Simulation summary

CdSnO3 in Pnma; GGA-PBEsol; calculated largest spacing between adjacent energy levels near the Fermi level 0.883 eV; calculated highest occupied to lowest unoccupied eigenvalue gap 0.883 eV [measured: optical gap = 3.0 eV (at an unstated temperature)]